Calculated properties

Formula	Space group	System	Functional	Remark	Result	expt.
Cu2SSe	No. 156	uniaxially strained by -1.5% along [11-20], zero transverse strain	rev-vdW-DF2	-	near-Fermi-level density of states (DOS, window half-width ≈ 0.4 eV) 0.323 states/eV per atom; energy difference ΔE with respect to the unstrained lattice 1.661 meV/atom; uniaxial stress σ (positive in tension) -1.811 GPa	-
In2GeSiO7	No. 8	-	MACE-MPA-0 (machine-learned potential)	without LO-TO splitting	highest Γ-point phonon frequency 1008 1/cm	-
In2Ga3P5	No. 160	-	PET-MAD-S 1.6 (machine-learned potential)	-	isotropic shear modulus μ (Hill approximation) 40.78 GPa; E_Hill 102.9 GPa; c11 132.3 GPa; c12 44.94 GPa; c13 35.69 GPa; c33 152.3 GPa	-
KScZr2O6	No. 38	-	GGA-PBE	-	theoretical bandgap energy 3.48 eV	-
In6P5As	No. 146	-	GFN1-xTB (tight binding)	-	bulk modulus 65 GPa	-
Hg7SSe6	No. 44	-	MACE-MPA-0 (machine-learned potential)	-	cell volume per atom 30.5 Å³/atom	-
HfZrTiN3	No. 44	+0.75% uniaxial strain parallel to [100]	SevenNet-l3i5 (machine-learned potential)	-	energy difference ΔE with respect to the unstrained lattice 0.581 meV/atom; uniaxial stress σ (positive in tension) 2.217 GPa	-
GeSi3O8	C2	+1% biaxial strain in the (001) plane	rev-vdW-DF2	-	average electron effective mass 0.58 m_e	-
HgZnSe2	No. 156	-	SevenNet-0 (machine-learned potential)	-	c44 12.57 GPa; ν (Hill average) 0.362; polycrystalline longitudinal sound velocity 3.184 km s⁻¹; polycrystalline transverse sound velocity 1.480 km s⁻¹; elastic-constant Debye temperature T_D 165.1 K	-
YTaO4	No. 4	-	r2SCAN meta-GGA	-	theoretical direct gap E_g,dir 3.779 eV	YTaO4 (C2/c): band gap = 5.0 eV (transmittance)
AuGaSeTe	P4mm	-	PET-OMat-S (machine-learned potential)	-	c11 77.38 GPa; c12 30.21 GPa; c13 4.33 GPa; c33 5.06 GPa; c44 -0.28 GPa	-
alpha-BeCl2	Ibam	-	PBE0@PBE	-	theoretical direct gap E_g,dir 8.863 eV	-
ZnMn2Te3	No. 164	-	SevenNet-l3i5 (machine-learned potential)	doubtful: it relaxed to a cell whose proportions differ from the given one's by over 8%	cell volume per atom 23.6 Å³/atom	-
stannite-type Cu2CoSiS4	-	-	TPSS	-	near-Fermi-level density of states (DOS, window half-width ≈ 0.4 eV) 0.260 states/eV per atom; largest local spin magnetic moment μ_spin 2.079 μ_B	-
GaAl2N3	No. 8	Cm ordering, 50% unlike pairs	HSE06@PBE	-	theoretical direct gap E_g,dir 4.708 eV	GaAl2N3 (alloy, P63mc): band gap = 4.87 eV (film, optical transmittance and reflectance)
W4Ta3	No. 12	-	MACE-MPA-0 (machine-learned potential)	-	isotropic shear modulus μ (Hill approximation) 103.5 GPa; E_Hill 279.2 GPa	-
MnO	P42/mmc	-	PBE+U	not the ground state	magnetic moment 2.09 Bohr magnetons per atom	-
GaAlInP3	No. 8	-	GFN1-xTB (tight binding)	-	relative energy vs. the P3m1 ordering with 33% heteroatomic pairs -1.819 meV/atom	-
ZrSiC2	No. 160	+4.5% equibiaxial strain in (0001)	PET-OMat-S (machine-learned potential)	-	cell volume per atom 14.4 Å³/atom	-
FeSi-type OsSi	-	-	GGA-PBE	-	cell volume per atom 13.8 Å³/atom	volume = 13.22 Å³/atom (diffraction)
MoS2	-	two-dimensional (2D) nanosheet, +3% in-plane biaxial strain	HSE06 hybrid DFT	-	theoretical bandgap energy 1.71 eV	-
CdHgPCl	Pmm2	+2.4% biaxial strain in the (010) plane	PBEsol+D3	doubtful	direction-averaged hole mass m_h (harmonic mean) 0.497 m_e	-
CdZn2S2Te	No. 156	+1% equibiaxial strain in (11-20)	GGA-PBEsol	-	relative change in the (11-20) interplanar spacing -0.941 %	-
Rb3FeSi2O7	C2/c	-	r2SCAN meta-GGA	-	theoretical gap between occupied and unoccupied bands at the sampled k-points (may overestimate the band gap, reported as 0 below 0.1 eV) 2.46 eV	-
TiZrN2	P-6m2	-	GGA-PBEsol	without LO-TO splitting	highest Γ-point phonon frequency 680 1/cm	-
CaCu2O2	I41/amd	+2.25% shear strain between [110] and [001]	PBE+D3	-	theoretical bandgap energy 1.40 eV	-
Cu	Fm-3m	-	optB86b-vdW	-	bulk modulus 149 GPa	bulk modulus = 140 GPa (293 K, soft)
NiSi2	No. 225	-1% uniaxial strain parallel to [111]	GFN1-xTB (tight binding)	-	energy difference ΔE with respect to the unstrained lattice 0.122 meV/atom; uniaxial stress σ (positive in tension) -0.466 GPa	-
8H-SiC	P63mc	-	GFN1-xTB (tight binding)	-	average electron effective mass 0.54 m_e	SiC (α, wurtzite, P63mc): electron mass = 0.6 m_e
Al4SbP3	No. 215	at the lattice parameters of Al4AsP3	GGA-PBEsol	-	mean nearest-neighbour (NN) spacing 2.372 Å; average nearest-neighbor distance at the 4-coordinate Sb site 2.527 Å	-
NiCoSi4	No. 166	P = 16 GPa	GGA-PBE	-	near-Fermi-level density of states (DOS, window half-width ≈ 0.4 eV) 0.180 states/eV per atom	-
rocksalt ZrN	-	P = 8 GPa	TPSS	-	near-Fermi-level density of states (DOS, window half-width ≈ 0.2 eV) 0.325 states/eV per atom; mean Fermi speed 10.39 10⁵ m/s	-